Simulation summary

Q: What does HSE give for vacancy-ordered double perovskite Cs2SnBr6 in Fm-3m?
A: The calculated bandgap is 2.5 eV.

Q: What does r²SCAN give for Ac4GeTe3 in Cmmm?
A: The theoretical density is 7.57 g/cm³, the energy above the convex hull of competing phases is 3 meV per atom, the cohesive energy per atom is 4.75 eV atom⁻¹ and the density of states at the Fermi level is 0.41 per eV per atom.

Task: estimate the RPBE result for tetragonal TlCd2Pd5 in I4/mmm (compare: mixture).
Answer: volume calculated with the RPBE functional 17.83 A^3/atom and energy of formation E_f at the RPBE level -0.287 eV atom⁻¹

In experiments on VNaO3 (Pnma), the volume is 13.85 Å³/atom (diffraction).
Q: What does r²SCAN give for metamunirite (VNaO3)?
A: The volume is 14 A^3/atom.

Measurements on Ga2O3 (C2/m) find a band gap of 4.6 eV (β).
Q: What does G0W0 with spin-orbit coupling give for beta-Ga2O3 in C2/m?
A: The calculated bandgap is 4.8 eV.

Task: estimate the r²SCAN result for hexagonal Sc3NaS4 in P6_3/mmc.
Answer: volume 19 A^3/atom

Q: What does r²SCAN give for a (111)-oriented cubic Ga2Ru3La5 surface in I2_13?
A: The surface energy γ is 1.0 J m-2.

Q: What does r²SCAN give for a (041)-oriented orthorhombic NiScB4 surface in Pbam (spin-restricted)?
A: The surface energy γ is 2.0 J m-2.

Task: estimate the r²SCAN result for hexagonal Nb2Ba4O9 in P-62m.
Answer: enthalpy of formation -3.1 eV atom⁻¹

Task: estimate the r²SCAN+rVV10 result for monoclinic Ti3O5 in C2/m.
Answer: bulk elastic modulus 186 GPa

Task: estimate the r²SCAN+rVV10 result for tetragonal CaB2C2 in I4/mcm.
Answer: magnetic moment 0.0 μB/atom

Task: estimate the r²SCAN result for tetragonal Ta8ScY7Sr16O48 in I4/m.
Answer: theoretical density 6.35 g/cm³, energy above the convex hull of competing phases 17 meV per atom and cohesive energy per atom 6.71 eV atom⁻¹

Experiment gives AgCd2GaS4 (Pmn21) a band gap of 2.28 eV (single crystal, 297 K, optical absorption edge).
Q: What does HSE give for AgCd2GaS4 in I-42m?
A: The calculated bandgap is 2.1 eV.

Q: What does HSE give for triclinic W2CuBiO8 in P-1?
A: The enthalpy of formation is -1.7 eV atom⁻¹.

Task: estimate the DD-r²SCANH with spin-orbit coupling result for orthorhombic perovskite ZnNaF3.
Answer: calculated bandgap 10.2 eV

Task: estimate the HSE result for TlAg3Ga20S32 in I-42m.
Answer: enthalpy of formation -0.7 eV atom⁻¹

Q: What does r²SCAN+rVV10 give for tetragonal ThHS in I4/mmm?
A: The calculated bandgap is 0.0 eV.

Q: What does r²SCAN give for Pd5SnTe2 in I4/mmm?
A: The enthalpy of formation is -0.4 eV atom⁻¹.

Task: estimate the r²SCAN result for a (010)-oriented monoclinic WCaO4 surface in P2/c.
Answer: ionization energy 7.7 eV

Q: What does r²SCAN give for MnGa7Si8O28 in P1?
A: The shear modulus μ is 69 GPa and the elastic modulus (E) is 176 GPa.

Q: What does RPBE give for the (001) surface of Hf2CoCuSn2 in P-4m2?
A: The OH adsorption energy using the revised PBE functional of Hammer, Hansen and Nørskov is -1.47 eV.

Q: What does r²SCAN+U give for Ruddlesden-Popper TiSr2O4?
A: The bulk elastic modulus is 139 GPa.

As measured, Pb3(PO4)2 (C2/c) has a volume of 13.72 Å³/atom (diffraction).
Task: estimate the HSE result for Pb3(PO4)2 in C2/c.
Answer: volume 16 A^3/atom

Task: estimate the r²SCAN+rVV10 result for Ba2AuInO4 in P4/mmm.
Answer: shear modulus μ 21 GPa and elastic modulus (E) 58 GPa